Computed values

Calculations on monoclinic CdGePAs (Cc) with r²SCAN yield an average volume per atom of 24 A^3/atom. Calculations on antimony replacing silicon (SbSi) (site 2 of 2) in monoclinic Mg3Y2Si3N8 (Pm) (1 in 6) with r²SCAN+rVV10 (remark: doubtful: it includes the strain energy of another functional's geometry) yield a ΔE_sub of 5.7 eV. Calculations on the rhombohedral Li2CaAg2As2 (10-11) surface (R-3m) (7.5 Å film) with r²SCAN yield a CBM depth below vacuum of 3.1 eV. Calculations on tetragonal MoGeSi (P4/mmm) with GGA-PBEsol yield a DOS within ~0.2 eV of EF of 0.144 states/eV per atom, an isotropic shear modulus μ (Hill approximation) of 168.6 GPa, a VRH Young's modulus of 394.5 GPa, an elastic stiffness c11 of 380.8 GPa, an elastic stiffness c12 of 110.6 GPa and an elastic stiffness c13 of 94.07 GPa. With HSE, we obtain for tetragonal Ag5Se4 (I4/m) a calculated band gap Eg of 0.0 eV. With GGA-PBEsol, we obtain for monoclinic In4AlGa5As8Bi2 (C2) an average volume per atom of 27 A^3/atom. With GGA-PBEsol, we obtain for a neutral vacancy on the chlorine sublattice (VCl) in tetragonal Ag2ZnCl4 (I-4) (35-atom cell, from the pure elements) an E_f of 2.8 eV. Calculations on bromine replacing chlorine (BrCl) in tetragonal Ba3Tm2O5Cl2 (I4/mmm) (1 in 4) with HISS yield a calculated energy gap between occupied and unoccupied states of 5.727 eV, a net spin magnetic moment per cell of 8 μB and a maximum spin magnetic moment on a single atom of 1.962 μB. Calculations on cubic SrAuP (P213) with HSE yield a calculated maximum gap around the Fermi energy of 1.139 eV and a calculated energy gap between occupied and unoccupied states of 1.139 eV. Calculations on the tetragonal LaIr2B2C (1 0 0) surface (I4/mmm) (3.8 Å film) with GGA-PBEsol yield a surface energy per unit area of 2.3 J/m². With PBEsol+DMFT, we obtain for a neutral Mn vacancy in Mn2SnF6 (P-31m) (27-atom cell) a largest persistent d-electron local moment in the paramagnet of 4.913 μB and a largest instantaneous d-shell magnetic moment of 4.921 μB. Calculations on a neutral vacancy on the magnesium sublattice (VMg) (next to 4 In and 4 Mg) in monoclinic Ca3Mg3In8 (C2/m) (28-atom cell) with HSE yield a DOS within ~0.4 eV of EF of 0.307 states/eV per atom. With HSE, we obtain for palladium replacing copper (PdCu) in chalcopyrite CuBSe2 (25% Pd) a calculated energy gap between occupied and unoccupied states of 0.817 eV, a net spin magnetic moment per cell of 1 μB and a maximum spin magnetic moment on a single atom of 0.541 μB. In experiments on CuGaO2 (R-3m), the band gap is 2.55 eV (powder, optical absorption). Calculations on delafossite CuGaO2 (R-3m) with DD-RSH-CAM yield a calculated maximum gap around the Fermi energy of 3.075 eV and a calculated energy gap between occupied and unoccupied states of 3.075 eV. With GGA-PBEsol, we obtain for the orthorhombic TaRh2 (0 1 0) surface (Cmmm) (11.9 Å film) a calculated band gap Eg of 0.0 eV. With LDA, we obtain for cobalt replacing iridium (CoIr) in cubic Cr3Ir (Pm-3n) (25% Co) a DOS within ~0.4 eV of EF of 1.277 states/eV per atom.